DFT results

| Compound | Symmetry | System | Theory | Remark | Result | experimental value |
|---|---|---|---|---|---|---|
| GeNO<sub>2</sub>Sc | I2<sub>1</sub>2<sub>1</sub>2<sub>1</sub>, orthorhombic | - | TM | - | hole mass (harmonic mean over directions) 1.319 m_e | - |
| CaCuO<sub>2</sub> | Cmmm, orthorhombic | 16 GPa | PBEsol+DMFT | - | largest lasting moment of a d shell in the paramagnet 0.753 μB; largest instantaneous moment of a d shell 0.905 μB | - |
| Al<sub>4</sub>BaS<sub>8</sub>Sr | C222, orthorhombic | -1% (100) biaxial strain | HSE06 | - | longest distance from Sr to its first shell of neighbours 3.185 Å; strain normal to the (100) plane 0.333 % | - |
| ordered Cd<sub>0.8</sub>Hg<sub>0.2</sub>Se | I-4, tetragonal | - | mBJ | - | mean electron mass 0.15 electron masses | - |
| NbO<sub>7</sub>Y<sub>3</sub> | Pnma, orthorhombic | at the lattice parameters of La<sub>3</sub>NbO<sub>7</sub> | PBEsol | without LO-TO splitting | top optical phonon 845 cm⁻¹ | - |
| ordered As<sub>2</sub>Se<sub>0.5</sub>S<sub>0.5</sub> | P-3m1, trigonal | - | r2SCAN+rVV10 | - | volume 21.5 Å³ per atom | - |
| IrO<sub>6</sub>Sr<sub>2</sub>Zr | C2/m, monoclinic | 2 GPa | r²SCAN | - | volume 12.9 Å³ per atom | - |
| CaGa<sub>2</sub>Rh<sub>3</sub> | P6/mmm, hexagonal | - | MS1 | - | density of states within about 0.2 eV of the Fermi level 0.504 states/eV per atom | - |
| C<sub>14</sub>H<sub>14</sub>Cl<sub>2</sub>N<sub>2</sub>OZn | P-1, triclinic | 3 GPa | HSE06+D3(BJ) | - | volume 9.1 Å³ per atom | C14H14Cl2N2OZn (P-1) at ambient pressure: volume = 11.29 Å³/atom (293 K, diffraction) |
| C<sub>6</sub>H<sub>14</sub>O<sub>5</sub> | C2, monoclinic | - | PET-OMat-S+D3(BJ) (machine-learned potential) | without LO-TO splitting | top optical phonon 3212 cm⁻¹ | - |
| Bi<sub>2</sub>Ge<sub>3</sub>Te<sub>6</sub> | R3m, rhombohedral | 6 GPa | LDA | - | density of states within about 0.4 eV of the Fermi level 0.254 states/eV per atom | - |
| Ga<sub>2</sub>In<sub>2</sub>SeTe<sub>5</sub> | P1, triclinic | - | r²SCAN | - | energy of formation -0.46 eV per atom | - |
| C<sub>2</sub>I<sub>4</sub>O<sub>2</sub>Pt<sub>2</sub> | C2/c, monoclinic | 4 GPa | r2SCAN+rVV10 | - | mean electron mass 0.91 electron masses | - |
| GdVO4 | P4/nbm | - | r²SCAN | - | largest spin moment on one atom 6.750 μB | - |
| MgCdZnSe3 | P63mc | at 6 GPa | PBEsol+U | - | volume 23.2 Å³ per atom | - |
| BePb<sub>2</sub>SnTe<sub>4</sub> | P2/m, monoclinic | - | N12 | - | volume 29.2 Å³ per atom | - |
| MgS<sub>6</sub>Zn<sub>5</sub> | C222, orthorhombic | -3% [001] uniaxial strain | mTASK | - | onset of strong absorption (10 per μm) 5.461 eV; reflectance at 589 nm 12.80 %; refractive index at 589 nm 2.114; extinction coefficient at 589 nm 0.000; refractive index at 193 nm 2.759; extinction coefficient at 193 nm 0.752 | - |
| NiAg2CuO4 | P2/m | -0.5% biaxial strain in the (001) plane | r²SCAN | - | volume 11.4 Å³ per atom | - |
| ordered AlP<sub>0.5</sub>As<sub>0.5</sub> | P-3m1, trigonal | - | LDA | - | density of states within about 0.4 eV of the Fermi level 0.204 states/eV per atom | - |
| Cs<sub>2</sub>F<sub>2</sub>I<sub>4</sub>Ti | C2/m, monoclinic | at the lattice parameters of Cs<sub>2</sub>TiF<sub>2</sub>Br<sub>4</sub> | PBEsol | - | median energy of the optical transitions 2.865 eV | - |
| ordered SnS<sub>0.5</sub>Te<sub>1.5</sub> | P-3m1, trigonal | - | sX-LDA | - | computed band gap 0.00 eV | - |
| Ce2Pd4CuGa3 | P-4m2 | - | PBEsol | - | density 9.018 g/cm³; mean distance to the nearest neighbour 2.612 Å; lattice constant a 4.047 Å; lattice constant c 11.00 Å; mean distance from the Ce site to its 16 nearest neighbours 3.269 Å | - |
| AuSb<sub>3</sub>Sn<sub>2</sub> | Cc, monoclinic | - | r²SCAN | - | mean distance from the Au site to its 4 nearest neighbours 2.676 Å | - |
| C<sub>2</sub>Cr<sub>2</sub>N<sub>3</sub>Ti<sub>3</sub> | I4mm, tetragonal | at the lattice parameters of Zr<sub>3</sub>Cr<sub>2</sub>C<sub>2</sub>N<sub>3</sub> | PBEsol+DMFT | - | largest lasting moment of a d shell in the paramagnet 3.339 μB; largest instantaneous moment of a d shell 3.527 μB | - |